DFT results

Task: estimate the r²SCAN+rVV10 result for NiI2 in #62.
Answer: maximum local magnetic moment 1.37 μ_B, magnetisation μ_0M 0.00 T and FM stabilisation energy against the most favourable competing order -55 meV per magnetic atom
As measured, NiI2 (R-3m) has an ordered moment of 1.6 μB (for Ni, at 4.2 K).

Task: estimate the r2SCAN result for Co7Ni in #194.
Answer: maximum local magnetic moment 1.96 μ_B, magnetisation μ_0M 1.83 T, magnitude of the spin polarisation P at the Fermi energy 68 % and FM stabilisation energy against the most favourable competing order 109 meV per magnetic atom

Q: What does r²SCAN+U give for SrCrP2O7 in P21/c (remark: the magnetic order is undecided)?
A: The maximum local magnetic moment is 3.08 μ_B, the magnetisation μ_0M is 0.00 T and the FM stabilisation energy against the most favourable competing order is 0.0 meV per magnetic atom.

Task: estimate the r2SCAN result for LaCo2Ge2 in I4/mmm.
Answer: maximum local magnetic moment 1.10 μ_B, magnetisation μ_0M 0.00 T, magnitude of the spin polarisation P at the Fermi energy 0.0 % and FM stabilisation energy against the most favourable competing order -24 meV per magnetic atom